First-principles data

We ran PBE on the (1 1 0) surface plane of cubic PbGe (F-43m) (d_slab = 11.4 Å) (remark: doubtful) and found that its near-Fermi-level density of states (DOS, window half-width ≈ 0.2 eV) is 0.233 states/eV per atom.

When the (010) surface of Ta2Nb2CN3 (C2/m) (7.5 Å film) is calculated with PBE, the near-Fermi-level density of states (DOS, window half-width ≈ 0.2 eV) is 0.621 states/eV per atom.

We ran revPBE+D3(BJ) on beta′-CuZn and found that its near-Fermi-level density of states (DOS, window half-width ≈ 0.2 eV) is 0.252 states/eV per atom and its average Fermi velocity is 13.45 10⁵ m/s.

We ran PBE on the (10-10) surface of VMoN2 (P-3m1) (7.2 Å film) and found that its near-Fermi-level density of states (DOS, window half-width ≈ 0.2 eV) is 0.638 states/eV per atom.

When the (0 0 1) surface plane of B32 NaTl (d_slab = 9.3 Å) is calculated with AM05 (remark: doubtful), the near-Fermi-level density of states (DOS, window half-width ≈ 0.2 eV) is 0.553 states/eV per atom.

We ran PBE on a two-dimensional (2D) nanosheet of trigonal HfSeTe (P3m1) (layer count 3) and found that its near-Fermi-level density of states (DOS, window half-width ≈ 0.2 eV) is 0.218 states/eV per atom.

We ran PBE on the (111) surface of CuNi3 (Pm-3m) (6.0 Å film) (remark: doubtful) and found that its near-Fermi-level density of states (DOS, window half-width ≈ 0.2 eV) is 1.290 states/eV per atom.

We ran r2SCAN+rVV10 on hexagonal Co3Ge2 (P-6m2) and found that its near-Fermi-level density of states (DOS, window half-width ≈ 0.2 eV) is 0.871 states/eV per atom, its DOS spin polarization near EF is -55.00 % and its maximum local spin moment is 1.396 μB.

We ran optB88-vdW on the (0001) surface of corundum V2O3 (R-3c) (9.5 Å film) and found that its near-Fermi-level density of states (DOS, window half-width ≈ 0.2 eV) is 0.530 states/eV per atom, its DOS spin polarization near EF is 56.75 % and its maximum local spin moment is 1.974 μB.

When the (1 0 0) surface plane of tetragonal NdRh2Si2 (I4/mmm) (d_slab = 6.1 Å) is calculated with optB88-vdW (remark: doubtful), the near-Fermi-level density of states (DOS, window half-width ≈ 0.2 eV) is 0.619 states/eV per atom.

We ran PBEsol on face-centered cubic Ti and found that its near-Fermi-level density of states (DOS, window half-width ≈ 0.2 eV) is 1.647 states/eV per atom and its average Fermi velocity is 3.575 10⁵ m/s.

We ran PBE+D3(BJ) on Ce2Al2GeSi (Imm2) and found that its near-Fermi-level density of states (DOS, window half-width ≈ 0.2 eV) is 2.108 states/eV per atom, its DOS spin polarization near EF is 73.18 % and its maximum local spin moment is 0.679 μB.

We ran r2SCAN+D3(BJ)-ATM on rhombohedral In2CO (R3m) and found that its near-Fermi-level density of states (DOS, window half-width ≈ 0.2 eV) is 0.191 states/eV per atom.

When the (010) surface of FeNiSi2 (Pmn21) (10.6 Å film) is calculated with PBEsol (remark: doubtful), the near-Fermi-level density of states (DOS, window half-width ≈ 0.2 eV) is 0.828 states/eV per atom.

When the (0 1 0) surface plane of orthorhombic HfIrSi2 (Pmn21) (d_slab = 11.5 Å) is calculated with PBE, the near-Fermi-level density of states (DOS, window half-width ≈ 0.2 eV) is 0.402 states/eV per atom.

When a (111)-oriented film of Ag (thickness: approx. 9 Å) is calculated with WC, the near-Fermi-level density of states (DOS, window half-width ≈ 0.2 eV) is 0.305 states/eV per atom.

We ran PBE on the (101) surface of BaRu2P2 (I4/mmm) (7.6 Å film) and found that its near-Fermi-level density of states (DOS, window half-width ≈ 0.2 eV) is 0.766 states/eV per atom.

We ran PBEsol on the (110) surface of L10 AuCu (P4/mmm) (8.0 Å film) and found that its near-Fermi-level density of states (DOS, window half-width ≈ 0.2 eV) is 0.289 states/eV per atom.

We ran r2SCAN on the (0 1 0) surface plane of orthorhombic PtPd5Si3 (Amm2) (d_slab = 16.7 Å) and found that its near-Fermi-level density of states (DOS, window half-width ≈ 0.2 eV) is 0.207 states/eV per atom.

We ran r2SCAN on PtPdSi2 (Pmn21) and found that its near-Fermi-level density of states (DOS, window half-width ≈ 0.2 eV) is 0.255 states/eV per atom.

We ran PBEsol on fct CoPt and found that its near-Fermi-level density of states (DOS, window half-width ≈ 0.2 eV) is 1.090 states/eV per atom, its average Fermi velocity is 3.950 10⁵ m/s, its DOS spin polarization near EF is -62.47 % and its maximum local spin moment is 1.838 μB. Experiment gives it an ordered moment of 1.7 μB (for Co, on a powder).

We ran r2SCAN on orthorhombic PtCu5 (Cmmm) and found that its near-Fermi-level density of states (DOS, window half-width ≈ 0.2 eV) is 0.292 states/eV per atom.

When a two-dimensional (2D) nanosheet of monoclinic ZrTiSn2Se8 (P2/m) (1L) is calculated with PBE, the near-Fermi-level density of states (DOS, window half-width ≈ 0.2 eV) is 0.223 states/eV per atom.

We ran PBEsol on rhombohedral GeSb2Se2Te2 (R-3m) (remark: doubtful) and found that its near-Fermi-level density of states (DOS, window half-width ≈ 0.2 eV) is 0.113 states/eV per atom.

When the (101) surface of RuNi (P4/mmm) (6.4 Å film) is calculated with PBEsol, the near-Fermi-level density of states (DOS, window half-width ≈ 0.2 eV) is 1.567 states/eV per atom.

When the (100) surface of CaNiZnP2 (I-4m2) (3.9 Å film) is calculated with PBE+rVV10L, the near-Fermi-level density of states (DOS, window half-width ≈ 0.2 eV) is 0.681 states/eV per atom.

We ran PBEsol on the (11-20) surface plane of hexagonal TaNbN2 (P-6m2) (d_slab = 4.4 Å) and found that its near-Fermi-level density of states (DOS, window half-width ≈ 0.2 eV) is 0.918 states/eV per atom.

We ran PBE on the (0001) surface of hcp Fe (P63/mmc) (9.5 Å film) (remark: doubtful) and found that its near-Fermi-level density of states (DOS, window half-width ≈ 0.2 eV) is 1.771 states/eV per atom.

We ran LDA on the (1 1 0) surface plane of tetragonal NiCuAl2 (P4/mmm) (d_slab = 4.1 Å) (remark: doubtful) and found that its near-Fermi-level density of states (DOS, window half-width ≈ 0.2 eV) is 0.356 states/eV per atom.

When the (0 1 0) surface plane of monoclinic TiPdSi2 (P21/m) (d_slab = 3.5 Å) is calculated with PBEsol, the near-Fermi-level density of states (DOS, window half-width ≈ 0.2 eV) is 0.784 states/eV per atom.

When a (001)-oriented film of SnBi (thickness ≈ 10 Å, Al substituted for the outermost Sn) is calculated with r2SCAN (remark: doubtful), the near-Fermi-level density of states (DOS, window half-width ≈ 0.2 eV) is 0.478 states/eV per atom.

We ran PBEsol on the (0 0 1) surface plane of tetragonal WSi2 (I4/mmm) (d_slab = 11.7 Å) and found that its near-Fermi-level density of states (DOS, window half-width ≈ 0.2 eV) is 0.511 states/eV per atom.